{"formula": "Bi2Sb4S4Te5", "sg": "Cm", "case": "sheet, 1 layer", "xc": "rVV10", "hole mass (harmonic mean over directions) [m_e]": 0.316}
{"formula": "Sr₃SeTe₂", "sg": "Immm, No. 71", "xc": "optB88-vdW", "hole mass (harmonic mean over directions) [m_e]": 0.382}
{"formula": "BiInSe₃", "sg": "Pnma, No. 62", "xc": "DFT-LDA", "hole mass (harmonic mean over directions) [m_e]": 0.918}
{"formula": "Mg₄Zn₄SeTe₇", "sg": "Pmm2, No. 25", "xc": "optPBE-vdW", "hole mass (harmonic mean over directions) [m_e]": 0.312, "energy of mixing from Mg8SeTe7 and Zn8SeTe7 in the Pmm2 structure [meV/atom]": 14.58}
{"formula": "KGeF₃", "sg": "P2₁/m, No. 11", "xc": "DFT-LDA", "remark": "doubtful", "hole mass (harmonic mean over directions) [m_e]": 3.688}
{"formula": "Mg₂VI₆", "sg": "C2/m, No. 12", "case": "free-standing 2D crystal, 2 ML", "xc": "r2SCAN+rVV10", "hole mass (harmonic mean over directions) [m_e]": 3.307, "largest spin moment on one atom [μB]": 2.790}
{"formula": "LiNbIrAl", "sg": "F4̄3m, No. 216", "xc": "r2SCAN+SOC", "remark": "doubtful: the gap is so narrow that the bands may be inverted", "hole mass (harmonic mean over directions) [m_e]": 0.275}
{"formula": "In₃SeF₇", "sg": "P3m1, No. 156", "xc": "OFR2", "remark": "doubtful", "hole mass (harmonic mean over directions) [m_e]": 3.356}
{"formula": "TiS₃", "sg": "Cmcm, No. 63", "xc": "r2SCAN+D3(BJ)", "hole mass (harmonic mean over directions) [m_e]": 0.679, "observed": "TiS3 (P21/m): hole mass 0.37 m_e (along a, nano-ARPES)"}
{"formula": "MgPbSnSe3", "sg": "P3m1", "xc": "r2SCAN meta-GGA", "hole mass (harmonic mean over directions) [m_e]": 0.184}
{"formula": "MgBeSi₂P₄", "sg": "I4̄, No. 82", "xc": "SCAN", "hole mass (harmonic mean over directions) [m_e]": 0.405}
{"formula": "Cu₂InAlS₄", "sg": "I4̄2m, No. 121", "xc": "WC", "hole mass (harmonic mean over directions) [m_e]": 0.416}